crystal & space group & case & measured & theory & remark & result \\
\hline
NaYbSe2 & #166 & uniaxially strained by -3% along [1-100], zero transverse strain & unstrained NaYbSe2 (R-3m): highest zone-centre phonon = 172.8 cm⁻¹ (single crystal, 3.3 K, Raman) & PBE & without LO-TO splitting & maximum zone-center phonon frequency (no LO-TO splitting) 189 cm-1 \\
Ga4Al4As7Sb & #6 & - & - & PBEsol & - & calculated band gap 0.35 eV \\
rock-salt BaS & Fm-3m & - & band gap = 3.81 eV (NaCl type, single crystal, 2 K, indirect, X conduction band to Gamma valence band) & GW (G0W0 from PBE) & - & calculated band gap 3.53 eV \\
tungsten triselenide (WSe3) & #221 & - & - & PET-OMAD-S (machine-learned potential) & - & mean atomic volume 29.1 Å³/atom \\
HfZr2TiO8 & #3 & - & - & PBEsol & - & average electron effective mass 0.82 m0 \\
HgIn & #166 & - & volume = 24.34 Å³/atom (diffraction) & PBEsol & - & mean atomic volume 24.5 Å³/atom \\
CsCl-type MnHg & - & (111) plane strained biaxially by -3% & unstrained MnHg (Pm-3m): ordered moment = 3.7 μB (powder, for Mn, neutron diffraction) & PBE & - & mean density of states in a window of roughly ±0.4 eV centred on EF 0.606 states/eV per atom; maximum spin magnetic moment on a single atom 3.740 μB; E(ε) − E(0) 18.93 meV per atom; direction-averaged in-plane stress σip (positive for tension) -5.712 GPa \\
Pt6GaPb & #123 & - & - & r2SCAN+rVV10 & - & mean density of states in a window of roughly ±0.2 eV centred on EF 0.479 states/eV per atom \\
BN & - & sheet, +0.8% biaxial strain in its plane & - & Tersoff (force field) & - & E(ε) − E(0) 3.834 meV per atom; average in-plane stress (tensile positive) 2.788 N/m \\
VReS2Te2 & #187 & (0001) plane strained biaxially by +3% & - & r2SCAN & - & mean density of states in a window of roughly ±0.2 eV centred on EF 0.695 states/eV per atom \\
Hf5SiN8 & #166 & - & - & PET-OMat-S (machine-learned potential) & - & arithmetic mean of the Voigt and Reuss shear moduli 89.12 GPa; E_Hill 233.9 GPa; elastic constant C11 385.7 GPa; elastic constant C12 138.1 GPa; elastic constant C13 124.6 GPa; elastic constant C33 328.9 GPa \\
Ti3Se4 & #12 & +1.5% [001]/[010] shear strain & - & vdW-DF-cx & - & mean density of states in a window of roughly ±0.2 eV centred on EF 0.922 states/eV per atom; spin polarisation of the electronic states near the Fermi level 33.75 %; maximum spin magnetic moment on a single atom 0.745 μB \\
CaCdCl4 & - & two-dimensional structure, in-plane uniaxial ε = +3%, ⊥ shortest lattice translation, other dimensions kept constant & - & RPBE & - & E(ε) − E(0) 2.310 meV per atom; σ2D (uniaxial, tensile positive) 0.651 N/m \\
FeCoAs2 & #31 & (001) plane strained biaxially by -1.2% & - & PBEsol & - & calculated band gap 0.00 eV \\
WMoSe4 & - & two-dimensional structure, isotropic in-plane strain of +3% & - & LDA & - & CBM depth below vacuum 4.16 eV \\
Mo3VS2Te6 & #25 & +3% (010) biaxial strain, out-of-plane dimension fixed & - & rev-vdW-DF2 & doubtful & E(ε) − E(0) 19.75 meV per atom \\